First-principles data

formula & space group & functional & volume per atom [A^3/atom] & experimental value \\
\hline
Cs2SrU2O7 & I4/mmm & r²SCAN+U & 18.9 & - \\
monoclinic sodium heptafluoroniobate (Na$_2$NbF$_7$) & No. 15 & DFT (r2SCAN) & 13.0 & - \\
monoclinic Ag1 Cs3 Se1 & No. 11 & r²SCAN+rVV10 & 42.4 & - \\
triclinic C$_{32}$H$_{28}$N$_2$O$_6$S$_2$ & No. 2 & r²SCAN+rVV10 & 9.5 & - \\
rhombohedral Cu1 Ga3 Rh4 & No. 166 & DFT (r2SCAN) & 13.3 & - \\
monoclinic Cd1 Cl6 Mg2 & No. 12 & r²SCAN+rVV10 & 23.1 & - \\
orthorhombic K1 S3 Tl1 & No. 36 & r²SCAN+rVV10 & 26.0 & - \\
tetragonal Ba2 Br2 Mg1 S2 & No. 139 & r²SCAN+rVV10 & 28.9 & - \\
orthorhombic P2 Ti3 & No. 62 & DFT (r2SCAN) & 15.1 & - \\
tetragonal O7 Sr3 Ta2 & No. 139 & DFT (r2SCAN) & 13.9 & - \\
rhombohedral Ca1 Ni2 Si1 & No. 166 & DFT (r2SCAN) & 16.8 & Ca1 Ni2 Si1 (P63/mmc): volume = 17.16 Å³/atom (diffraction) \\
rhombohedral Ge1 S3 Sc8 Se4 & No. 166 & DFT (r2SCAN) & 19.5 & - \\
monoclinic Bi1 Cu2 Se3 & No. 12 & r²SCAN+rVV10 & 23.1 & - \\
tetragonal As1 Pd6 Sn1 & No. 123 & DFT (r2SCAN) & 15.6 & - \\
monoclinic cobalt dioxide (CoO$_2$) & No. 12 & r²SCAN+U+rVV10 & 9.9 & CoO2 (Cm): volume = 10.12 Å³/atom (diffraction) \\
monoclinic Br8 Cs2 Rb1 U1 & No. 10 & r²SCAN+rVV10 & 42.1 & - \\
triclinic Cl13 Fe2 & No. 2 & r²SCAN+U+rVV10 & 27.6 & - \\
orthorhombic Ca5 Sc1 Zn6 & No. 65 & DFT (r2SCAN) & 23.2 & - \\
Zr2Fe & C2/m & DFT (r2SCAN) & 19.2 & Zr2Fe (I4/mcm): volume = 19.01 Å³/atom (diffraction) \\
tetragonal In12 Mg1 Sr2 & No. 125 & DFT (r2SCAN) & 28.3 & - \\
orthorhombic Co1 Sn2 Y1 & No. 63 & DFT (r2SCAN) & 20.7 & - \\
orthorhombic Pt2 Rh2 Zr7 & No. 44 & DFT (r2SCAN) & 20.6 & - \\
hexagonal Al1 Bi1 C2 Ti4 & No. 187 & DFT (r2SCAN) & 14.9 & - \\
orthorhombic rubidium tin trichloride (RbSnCl$_3$) & No. 62 & r²SCAN+rVV10 & 29.0 & - \\